DFT (PBEsol) run on hafnium vanadium oxide (HfVO4) in Cmmm, (100) slab, 13.1 Å film (remark: doubtful) finished: work function = 6.09 eV
DFT (PBEsol) run on niobium tungsten molybdenum carbide (NbWMoC3) in Amm2, (010) slab, 5.9 Å film finished: work function = 4.23 eV
DFT (PBE) run on intermetallic WPtNi in Imm2, (100) slab, 5.4 Å film finished: work function = 4.49 eV
PW91 run on C54 TiSi2, (100) slab, 6.0 Å film finished: work function = 3.98 eV [observed: TiSi2 (Fddd): work function 3.95 eV]
DFT (PBE) run on titanium ruthenium oxide (TiRuO4) in P-421m, (100) slab, 4.7 Å film finished: work function = 6.17 eV
DFT (LDA) run on rock salt TiC, (001) slab, 10.8 Å film finished: work function = 4.99 eV [observed: work function 3.8 eV ((001) face, experiment quoted from Oshima et al.)]
DFT (PBE) run on platinum palladium silicide (PtPdSi2) in Pmc21, (010) slab, 18.0 Å film finished: work function = 4.65 eV
revPBE run on ruthenium nickel germanide (RuNiGe2) in P21, (001) slab, 9.5 Å film finished: work function = 4.19 eV
DFT (LDA) run on intermetallic AuCuAl2 in P21/m, (100) slab, 18.6 Å film finished: work function = 4.69 eV
DFT (PBEsol) run on intermetallic TiRu2 in I41/amd, (001) slab, 5.9 Å film finished: work function = 4.81 eV
DFT (LDA) run on Co3Si in P63/mmc, (0001) surface, 3.9 Å film finished: work function = 4.92 eV
DFT (PBE) run on VCoSi in F-43m, (110) surface, 7.7 Å film finished: work function = 4.38 eV
optB88-vdW run on tantalum selenide (TaSe2) in P63/mmc, 2D sheet, 1 layer finished: work function = 5.56 eV [observed: TaSe2 (P63/mmc): work function 5.5 eV (film, 4 layers, in-situ ultraviolet photoemission)]
DFT (PBEsol) run on alpha-Zr in P63/mmc, (10-10) surface, 5.5 Å film finished: work function = 4.37 eV [observed: Zr (P63/mmc): work function 4.05 eV (thermionic)]
PBE+D3(BJ) run on ZnSnBi2 in R3m, (11-20) surface, 9.2 Å film finished: work function = 4.00 eV
PBE+D3(BJ) run on intermetallic Au3Mg2 in P-3m1, (0001) slab, 5.6 Å film finished: work function = 3.78 eV
DFT (PBEsol) run on ZrSiC2 in P3m1, (11-20) surface, 5.0 Å film finished: work function = 3.56 eV
DFT (r2SCAN) run on intermetallic RhCo in R-3m, (11-20) slab, 6.5 Å film finished: work function = 4.40 eV
PW91 run on alpha-WSi2, (001) slab, 7.8 Å film finished: work function = 4.55 eV [observed: WSi2 (I4/mmm): work function 4.7 eV (300 K)]
DFT (PBEsol) run on TaAlCSi in R3m, (11-20) slab, 7.6 Å film finished: work function = 4.14 eV
DFT (LDA) run on CSi7 in R3m, (11-20) slab, 5.5 Å film finished: work function = 5.06 eV
revPBE run on TiNbO4 in I-4m2, (100) surface, 3.9 Å film finished: work function = 3.61 eV
hybrid DFT (HSE06) run on BiSb3S3Te3, Sn at the Sb position (SnSb) (site 2 of 3) in a sheet, 1 in 6 (remark: doubtful) finished: work function = 5.07 eV
DFT (PBE) run on ruthenium nickel silicide (RuNi2Si6) in I4/mmm, (100) slab, 3.9 Å film finished: work function = 4.48 eV